Calculated properties

* ordered TiS1.5Se0.5 in #8: PBE+rVV10L (remark: doubtful: it includes the strain energy of another functional's geometry) E_f -1.17 eV/atom
* Sb4Ga2Se6Te3 in Cm, sheet, 1 layer: MACE-MPA-0 (machine-learned potential) (remark: doubtful: it includes the strain energy of another functional's geometry) E_f -0.27 eV/atom
* SnPb2Se3 in #139: DFT (PBEsol) E_f -0.50 eV/atom
* WSi3C4 in #156: DFT (PBE) E_f 0.01 eV/atom
* CdCaCl4 in #12, freestanding sheet, 1-layer: PET-OMat-S+D3(BJ) (machine-learned potential) E_f -1.96 eV/atom
* C40 niobium disilicide in #180: PET-OMat-S (machine-learned potential) E_f -0.54 eV/atom [measured: formation enthalpy -138.1 kJ/mol (hexagonal, 298 K)]
* alpha-silicon nitride in #159: DFT (LDA) (remark: doubtful: it includes the strain energy of another functional's geometry) E_f -1.63 eV/atom [measured: formation enthalpy -828.9 kJ/mol (α)]
* ordered AgBr0.25Cl0.75 in #215: PET-MAD-S 1.6 (machine-learned potential) E_f -0.57 eV/atom
* CdZnTe2 in R3m: PET-MAD-S 1.6 (machine-learned potential) E_f -0.57 eV/atom
* ordered Zn0.25Cd0.75S0.75Se0.25 in #38: DFT (PBE) E_f -0.67 eV/atom
* LaGaO3 (lanthanum gallate) in #74: r2SCAN+D3(BJ) E_f -3.02 eV/atom
* zinc-blende CdS in F-43m: DFT (LDA) (remark: doubtful: it includes the strain energy of another functional's geometry) E_f -0.65 eV/atom [measured: formation enthalpy -147.6 kJ/mol (powder, 298 K, oxide melt drop solution calorimetry)]
* ordered Ba0.5Sr0.5Hf0.5Ti0.5O3 in #129: DFT (PBE) (remark: doubtful: it includes the strain energy of another functional's geometry) E_f -3.31 eV/atom
* HfVSi4 in Amm2: DFT (r2SCAN) E_f -0.38 eV/atom
* CoCu3 in Cmcm: DFT (PBE) (remark: doubtful: it includes the strain energy of another functional's geometry) E_f 0.14 eV/atom
* HgBe3S2Se2 in #160: DFT (PBE) (remark: doubtful: it includes the strain energy of another functional's geometry) E_f -0.58 eV/atom
* HfSnO4 in P21212: DFT (r2SCAN) E_f -2.88 eV/atom
* rhombohedral lanthanum oxyfluoride in #166: PBEsol+D3(BJ) E_f -4.00 eV/atom [measured: formation enthalpy -1211 kJ/mol (powder, 298 K, oxide melt drop solution calorimetry)]
* ordered AlS0.5Se0.5 in #187: PBE+D3(BJ) E_f -0.78 eV/atom
* Nb5Hf3C7N in #38: DFT (PBE) E_f -0.87 eV/atom
* ordered K0.5Na1.5TeO3 in #147: MS2 (remark: doubtful: it includes the strain energy of another functional's geometry) E_f -1.57 eV/atom
* ordered HgSe0.25Te0.25S0.5 in #25: PET-OMat-S (machine-learned potential) E_f -0.13 eV/atom
* TaMoN2 in P3m1: DFT (PBE) E_f -0.71 eV/atom
* ordered Hf0.5Zr0.5Br4 in #3: rVV10 (remark: doubtful: it includes the strain energy of another functional's geometry) E_f -1.70 eV/atom